Relaxed structures from a DFT study of InN (P63mc) with Te on 6.25% of the N sites (2.0×10²¹ cm⁻³); periodic array of neutral dopants, at the undoped r2SCAN lattice

They can include metastable forms, forms that only their symmetry keeps from distorting, and reference structures, such as a clean host or a free molecule. Many lattices were held, and may come from another functional.

A doped cell (In16N15Te), relaxed in r2SCAN on the undoped crystal's lattice:
{"group": "P3m1", "cell": {"a": 7.095, "c": 11.444}, "sites": [["In", "1a", 0, 0, 0.2421], ["In", "1a", 0, 0, 0.7548], ["In", "1b", "1/3", "2/3", 0.0705], ["In", "1b", "1/3", "2/3", 0.4931], ["In", "3d", 0.3234, 0.1617, 0.4972], ["In", "3d", 0.3377, 0.1688, 0.001], ["In", "3d", 0.5073, 0.0146, 0.2606], ["In", "3d", 0.5223, 0.0446, 0.7318], ["N", "1a", 0, 0, 0.0542], ["N", "1a", 0, 0, 0.5663], ["N", "1b", "1/3", "2/3", 0.2992], ["N", "3d", 0.3234, 0.1617, 0.3122], ["N", "3d", 0.3336, 0.1668, 0.8112], ["N", "3d", 0.5009, 0.0017, 0.5476], ["N", "3d", 0.5069, 0.0138, 0.0729], ["Te", "1b", "1/3", "2/3", 0.8361]]}
